formula	space group	system	experiment	theory	remark	result
Nb6 Pt1 V1	I4/mmm, No. 139	-	-	hybrid DFT (HSE06)	doubtful: it includes the strain energy of another functional's geometry	energy of formation -0.20 eV per atom
ZnCu<sub>2</sub>Sr<sub>2</sub>	No. 12	Au<sub>Cu</sub>, 1/14 substitution	-	DFT (PBEsol)	-	substitution energy -1.28 eV
Rb2ThCl2I4	C2/m	neutral I-on-Cl antisite, 36-atom cell, from the pure elements	-	r²SCAN+rVV10	doubtful: it includes the strain energy of another functional's geometry	defect formation energy 0.99 eV
A15 IrNb<sub>3</sub>	-	Ga<sub>Ir</sub>, 25% Ga doping	-	HISS	-	density of states within about 0.4 eV of the Fermi level 0.573 states/eV per atom
Zn<sub>2</sub>Cu<sub>3</sub>Mg	No. 194	-	-	r²SCAN+D4	-	calculated band gap 0.00 eV
InBa<sub>4</sub>O	-	(001) surface slab, ~9 Å thick, indexed on the ordered crystal's axes	-	DFT (PBEsol)	-	lattice constant a 7.488 Å; lattice constant b 7.488 Å; mean distance to the nearest neighbour 2.662 Å; height between the outermost atoms 7.219 Å
In<sub>2</sub>RuY<sub>6</sub>	No. 157	Ge<sub>In</sub>, 1/6 substitution	-	DFT (r2SCAN)	-	substitution energy -0.98 eV
SnO<sub>2</sub>	No. 62	-	SnO2 (P42/mnm): volume = 11.92 Å³/atom (diffraction)	r²SCAN+D3(BJ)	-	volume 13.5 Å³ per atom